Simulation summary

* Ti5Te8 (C2/m): GGA-PBEsol mean atomic volume 24 Å3/atom
* Al6 C3 N2 (R-3m, no. 166), -1% uniaxial strain along [1-100]: MACE-MPA-0 (machine-learned potential) mean atomic volume 11 Å3/atom; vs measured: unstrained Al6 C3 N2 (R-3m): volume 11.08 Å³/atom (diffraction)
* SnHg3Se2Te2 (Cmm2): r²SCAN mean atomic volume 32 Å3/atom
* Mg2Ge2S3Se (R-3m): r²SCAN mean atomic volume 19 Å3/atom